Formula  Space group  System  Functional  Remark  Result  experimental value
Hf$_2$ZrTiO$_8$  Pm  -  DFT-PBEsol  -  lattice constant a 5.696 Å; lattice constant b 3.392 Å; lattice constant c 7.282 Å; density 7.828 g/cm³; mean distance to the nearest neighbour 2.020 Å; β of the conventional cell 109.8 °  -
silicon carbide (SiC)  P6$_3$/mmc  -  DFT-PBEsol  -  density 3.987 g/cm³; mean distance to the nearest neighbour 2.029 Å; lattice constant a 2.852 Å; lattice constant c 4.740 Å; shortest distance from Si to another atom 2.029 Å  SiC (6H, P63mc): density = 3.21 g/cm³
Na4SbVAs4  I222  -  DFT (LDA)  -  computed smallest direct gap 1.108 eV  -
CaCoNiAs$_2$  I-4m2  (110) biaxial strain, ε$_∥$ = +2%, ε$_⊥$ = 0  DFT-PBEsol  -  density of states within about 0.2 eV of the Fermi level 0.799 states/eV per atom; spin polarisation near the Fermi level -29.85 %; largest spin moment on one atom 0.644 μB; energy relative to the unstrained cell 7.108 meV/atom; mean in-plane stress, positive in tension 3.503 GPa  -
FeNi$_3$  Cmmm  keeping the PdNi$_3$ lattice  DFT-PBEsol  -  net magnetic moment 1.19 μB per atom  unstrained FeNi3 (Pm-3m): saturation moment per atom = 1.183 μB (magnetic induction)
Cu$_2$InGaO$_4$  P2/m  -  DFT (LDA)  -  lattice constant a 5.414 Å; lattice constant b 3.101 Å; lattice constant c 5.965 Å; density 6.548 g/cm³; mean distance to the nearest neighbour 1.872 Å; β of the conventional cell 108.0 °  -
ZrGeTe4  Cmc21  -  DFT-PBE  -  mean electron effective mass 0.35 electron masses  -
NaCrO2  C2/m  -  DFT-PBEsol  -  computed band gap 1.44 eV  -
GaScN$_2$  P3m1  -  DFT-PBE  -  density 4.479 g/cm³; mean distance to the nearest neighbour 2.007 Å; lattice constant a 3.391 Å; lattice constant c 5.313 Å; mean distance from the Sc site to its 4 nearest neighbours 2.080 Å  -
Ag2In3  C2/m  -  SevenNet-0 (machine-learned potential)  -  lowest optical phonon at the zone centre (negative if imaginary) 28.90 cm⁻¹  -
InAlO$_3$  R32  -1.5% biaxial strain parallel to (0001)  DFT-PBEsol  -  energy relative to the unstrained cell 6.649 meV/atom; mean in-plane stress, positive in tension -6.590 GPa  -
orthorhombic tridymite (silicon dioxide)  C222$_1$  under uniaxial strain of +0.75% in the [100] direction  non-SCC DFTB (tight binding)  -  energy relative to the unstrained cell 0.109 meV/atom; uniaxial stress, positive in tension 0.346 GPa  -
cubic potassium tetrahydroborate  F-43m  under uniaxial strain of +1% in the [110] direction  DFT-PBE  -  lowest optical phonon at the zone centre (negative if imaginary) 157.7 cm⁻¹; mean electronic relative permittivity 2.291; long-wavelength refractive index (mean over directions) 1.514  unstrained KBH4 (cubic, F-43m): refractive index = 1.494 (at 589 nm)
YAlP2  P3m1  on the lattice of InAlP2  DFT (LDA)  -  computed smallest direct gap 1.413 eV  -
Cu2SnBi  P-6m2  -  RPBE  -  formation energy 0.05 eV per atom  -
Hf3Al3C5  P63/mmc  -  rev-vdW-DF2  doubtful: it includes the strain energy of another functional's geometry  formation energy -0.70 eV per atom  -